Calculated properties

Task: estimate the rev-vdW-DF2 result for trigonal Ag₂PbC₂O₆ (space group P3̄, trigonal) (remark: doubtful).
Answer: effective mass of electrons 0.71 m₀

Task: estimate the PET-OMAD-S (machine-learned potential) result for hexagonal Zr₆SiAs₂ (space group P6̄2m, hexagonal) (at the lattice parameters of Zr₆SiSb₂).
Answer: c44 58.87 GPa, Poisson's ratio (Voigt–Reuss–Hill average) 0.257, speed of sound (longitudinal, polycrystalline) 4.887 km s⁻¹, transverse wave speed c_T in a polycrystalline solid 2.794 km s⁻¹ and θ_D from elastic constants 334.7 K

Task: estimate the SevenNet-0 (machine-learned potential) result for HfTiPt9In (space group I4/mmm) (at 4 GPa).
Answer: average volume per atom 15.9 Å³ per atom

Task: estimate the HSE06 result for Pb3O4 (space group Pbam) (+0.5% biaxial strain in the (001) plane).
Answer: computed smallest valence-to-conduction band gap at the same k-point 2.657 eV, hole effective mass m_h* harmonically averaged over directions 0.691 m₀, strain energy 0.173 meV/atom and average in-plane stress (tensile positive) 0.332 GPa

Task: estimate the r2SCAN result for orthorhombic Na₆Cs₃SbAs₂O₁₂ (space group I222, orthorhombic) (remark: doubtful).
Answer: hole effective mass m_h* harmonically averaged over directions 2.280 m₀

Q: What does HSE06 give for monoclinic GaCd₂AgS₂Se₂ (space group Cm, monoclinic)?
A: The computed band gap is 0.99 eV.

Task: estimate the MACE-MPA-0 (machine-learned potential) result for hexagonal Al₆Ga₂Ru (space group P6̄2m, hexagonal) (remark: without LO-TO splitting).
Answer: highest Γ-point phonon frequency 298 cm⁻¹

Task: estimate the HSE06 result for monoclinic V₂Sr₃O₈ (space group C2/m, monoclinic) (at the lattice parameters of Ca₃V₂O₈).
Answer: computed band gap 5.36 eV
When unstrained V2Sr3O8 (R-3m) is measured, the optical gap is 3.75 eV (powder, diffuse reflectance edge).

Task: estimate the HSE06 result for trigonal LaMg₂As₂ (space group P3̄m1, trigonal) (+4.5% biaxial strain parallel to (0001)).
Answer: electronic DOS in a window of about ±0.2 eV centered on the Fermi energy 0.358 states/eV per atom

Q: What does PET-MAD-S 1.6 (machine-learned potential) give for trigonal B₄NP₂As (space group P3m1, trigonal) (P = 2.5 GPa)?
A: The average volume per atom is 10.6 Å³ per atom.

Task: estimate the HSE06 result for trigonal Zn₃Hg₃S₄Se₂ (space group P3m1, trigonal) (-1.5% [112̄0] uniaxial strain).
Answer: average volume per atom 23.9 Å³ per atom

Task: estimate the r2SCAN result for trigonal Ti₃SnC₂Se₂ (space group P3m1, trigonal).
Answer: electronic DOS in a window of about ±0.2 eV centered on the Fermi energy 0.372 states/eV per atom